First-principles data

(11-20) ferroelectric LiTaO3 surface [R3c, No. 161], film 7.8 angstroms in thickness; GGA-PBE; surface energy: 1.27 J/m2
trigonal CdMgS2 [P3m1, No. 156], Mn dopant on a Cd site, 1 out of 9; HSEsol; theoretical widest DOS gap near the Fermi level E_F: 2.780 eV; theoretical energy of the lowest unoccupied state relative to the highest occupied state: 2.780 eV; total spin moment per cell: 5 μB; largest atomic spin magnetic moment: 4.436 μB
Pb2SeS, ultrathin sheet; HSE (remark: doubtful); ionization potential (IP): 7.15 eV
SnHfO3 [R-3], sheet, 2 layers; HSE06@PBE; ionization potential (IP): 5.56 eV
(010) orthorhombic Mg3Cu5 surface [Amm2, No. 38], film 17.9 angstroms in thickness; DFT-LDA (remark: doubtful: the k-mesh, or the interpolation on it, may be too coarse); N(E) within ~0.2 eV of E_F: 0.331 states/eV per atom
monoclinic Bi2Sb2Se3Te3 [Cm, No. 8]; PBE0@PBE; theoretical E_g (direct): 1.298 eV
orthorhombic CdZnSnO4 [Pmma, No. 51]; HSE06@PBE; theoretical widest DOS gap near the Fermi level E_F: 2.002 eV; theoretical energy of the lowest unoccupied state relative to the highest occupied state: 2.002 eV
Ru5Rh2 [C2/m]; MACE-MPA-0 (machine-learned potential); volume per atom: 14.1 Å3/atom
rhombohedral Tl2O [R-3m, No. 166]; r²SCAN+rVV10; theoretical electronic band gap: 0.65 eV
CuInO2 [R3m], (11-20) surface, 3.5 Å film; GGA-PBE; CBM depth below vacuum: 4.30 eV
rhombohedral Cd6ZnS7 [R3, No. 146], neutral vacancy on the S sublattice (site 1 of 3), 28-atom supercell; PBEsol0; theoretical widest DOS gap near the Fermi level E_F: 3.587 eV; theoretical energy of the lowest unoccupied state relative to the highest occupied state: 3.587 eV
TiCoSi [P-62m]; GGA-PBE; N(E) within ~0.4 eV of E_F: 0.742 states/eV per atom
rhombohedral Sb2Se2Te [R3m, No. 160]; PBE+D3(BJ); volume per atom: 27.9 Å3/atom; vs experimental value: volume 28.79 Å³/atom (diffraction)
(11-20) trigonal In3P2As surface [P3m1, No. 156], film 6.3 angstroms in thickness; GGA-PBEsol; ionization potential (IP): 5.11 eV
BeTiB [P-6m2], (11-20) surface, 9.8 Å film; GGA-PBE; mean nearest-neighbor separation: 2.020 Å; slab thickness between the outermost nuclei: 8.390 Å; smallest interatomic separation: 1.817 Å
triclinic Se5S4 [P1, No. 1]; PBEsol+D3 (remark: doubtful: it includes the strain energy of another functional's geometry); E_f: -0.01 eV per atom
monoclinic Co3Ni3Sn4Te3S [Cm, No. 8]; r²SCAN (remark: doubtful: it relaxed to a cell whose proportions differ from the given one's by over 8%); volume per atom: 19.4 Å3/atom
trigonal GeSi3C3Sn [P3m1, No. 156]; r²SCAN; N(E) within ~0.4 eV of E_F: 0.110 states/eV per atom
CuNi3, (111) film, about 8 Å thick, with Pt for the outermost Cu; AM05; E_vac − E_F: 5.32 eV
(110) half-Heusler MnNiAs surface, film 10.0 angstroms in thickness; GGA-PBE; N(E) within ~0.2 eV of E_F: 0.386 states/eV per atom; largest atomic spin magnetic moment: 3.657 μB
LaI2 [I4/mmm], sheet, 3 layers; LDA (VWN); theoretical electronic band gap: 0.00 eV; vs experimental value: bulk LaI2 (I4/mmm): band gap 0 eV (metallic, no gap)
monoclinic InP3O9 [Cc, No. 9]; DFT-LDA; electron effective mass: 0.63 m_0
(110) cubic PtInGa surface [F-43m, No. 216], film 8.8 angstroms in thickness; GGA-PBE; E_vac − E_F: 4.29 eV
CsKPtCl3Br3 [R3m], Na substituting for K, 1 in 4; GGA-PBE; cell length a: 7.491 Å; lattice constant c: 18.52 Å; average nearest-neighbor distance at the 13-coordinate dopant site: 3.820 Å; relative change in mean atomic volume: 0.163 %
(001) orthorhombic CsI3 surface [Pnma, No. 62], film 15.1 angstroms in thickness; PBE+D3(BJ); CBM depth below vacuum: 4.10 eV
rhombohedral Li2TaNbO6 [R-3, No. 148], W dopant on a Ta site, 1 out of 4; GGA-PBEsol (remark: doubtful); energy of substitution: 2.93 eV
trigonal GaIn2H9 [P-3m1, No. 164]; GGA-PBE; volume per atom: 13.1 Å3/atom
(11-20) w-BN surface [P63mc, No. 186], film 6.4 angstroms in thickness; HSE06@PBE; CBM depth below vacuum: 2.29 eV; vs experimental value: BN (cubic, F-43m): electron affinity -0.3 eV
Zr2InC MAX phase [P63/mmc, No. 194], Al dopant on an In site, 25% Al substitution; GGA-PBE; N(E) within ~0.4 eV of E_F: 0.350 states/eV per atom
(11-20) rhombohedral AlBN2 surface [R3m, No. 160], film 8.5 angstroms in thickness; PET-OMAD-S (machine-learned potential); surface energy: 1.26 J/m2
rutile GeO2 [P42/mnm]; SevenNet-l3i5 (machine-learned potential); volume per atom: 9.7 Å3/atom; vs experimental value: volume 9.23 Å³/atom (diffraction)
(010) orthorhombic VCoCu surface [Imm2, No. 44], film 14.0 angstroms in thickness; GGA-PBE; DOS at E_F: 0.985 states/eV per atom